## In2Rh4LaCa in P-6m2, (11-20)-oriented surface, 11.3 Å thick film
DFT-PBEsol results
surface energy: 1.19 J/m²

## AlRhIrMg in F-43m, (110)-oriented surface, 4.3 Å thick film
HSE12s results
remark: doubtful: it includes the strain energy of another functional's geometry
surface energy: 2.14 J/m²

## Al5InGa6O18 in P1
HSEsol results
median energy of the optical transitions: 12.48 eV

## Cu2NiPd in R-3m, (11-20)-oriented surface, 3.9 Å thick film
v2-sregTM results
density of states within about 0.2 eV of the Fermi level: 0.821 states/eV per atom
spin polarisation near the Fermi level: -36.46 %
largest spin moment on one atom: 0.657 μB

## GaZnMg in C2/m
DFT-PBEsol results
bulk modulus: 62 GPa

## In2AsSb in P1, Ga substituting for In (site 2 of 4), 1 in 16
revPBE0 results
remark: doubtful
computed widest gap near the Fermi level: 0.676 eV
computed gap between filled and empty levels: 0.676 eV
lab value: InAs0.50Sb0.50 (alloy, zinc blende, F-43m): band gap = 0.11 eV (film, 5 K, magneto-infrared transmission)

## Al4CrHf in Pmma
DFT-PBEsol results
computed band gap: 0.00 eV

## Ba2CN2BrI in P1
DFT-HSE06 results
mean electron effective mass: 0.43 electron masses

## Ga2Pd2Ba3 in Immm, (100)-oriented surface, 10.9 Å thick film
DFT-r2SCAN results
work function: 2.53 eV

## AlPd2 in Pnma, substitutional Si impurity at the Al site, 1 out of 8
MACE-MPA-0 (machine-learned potential) results
substitution energy: 0.49 eV

## Re2SeTe3 in P-1
BEEF-vdW results
mean electron effective mass: 1.22 electron masses

## Ge2S2SeTe in Pm
DFT (LDA) results
density of states within about 0.4 eV of the Fermi level: 0.289 states/eV per atom

## Zn2Fe in Cmcm, (001)-oriented surface, 10.5 Å thick film
HISS results
net magnetic moment: 0.96 μB per atom

## CoRhZr2 in Cmcm
MACE-MPA-0 (machine-learned potential) results
bulk modulus: 134 GPa

## AlNaP2Se6, substitutional As impurity at the P site in a sheet, 25% As substitution
HISS results
electron affinity: 3.67 eV

## Ni2MgP2 in I4/mmm, substitutional Co impurity at the Ni site, 1 out of 10
DFT-PBEsol results
substitution energy: -0.08 eV